HSE06 run on Hg2GeSiP4 (I-4) finished: calculated min. direct gap = 1.43 eV, calculated band-gap energy (incl. SOC) = 1.42 eV
r2SCANh run on InAsSe (No. 62) finished: calculated min. direct gap = 1.41 eV, calculated band-gap energy (incl. SOC) = 1.40 eV, ρ_calc = 5.24 g/cm^3, formation energy ΔEcp relative to the most competing phases = 48 meV atom⁻¹
HSE06 run on HfZrO₄ (No. 14) finished: calculated min. direct gap = 5.37 eV
HSE06 run on NdCuOTe (No. 129) (remark: 4f levels left out) finished: calculated min. direct gap = 2.60 eV, calculated band-gap energy (incl. SOC) = 2.04 eV; vs experimental value: band gap = 2.26 eV (293 K, optical absorption edge)
HSE06 run on RbZnScS₃ (No. 63) finished: calculated min. direct gap = 3.25 eV
r2SCAN+U run on α-KGdW₂O₈ finished: calculated min. direct gap = 4.21 eV; vs experimental value: band gap = 4.3 eV (single crystal)
HSE06 run on LiBa₄CuO₄(CO₃)₂ (No. 121) finished: calculated min. direct gap = 3.46 eV, calculated band-gap energy (incl. SOC) = 2.76 eV, ρ_calc = 5.26 g/cm^3, formation energy ΔEcp relative to the most competing phases = -8 meV atom⁻¹
HSE06 run on Ca₁₂PtV₇O₃₂ (No. 1) finished: calculated min. direct gap = 2.06 eV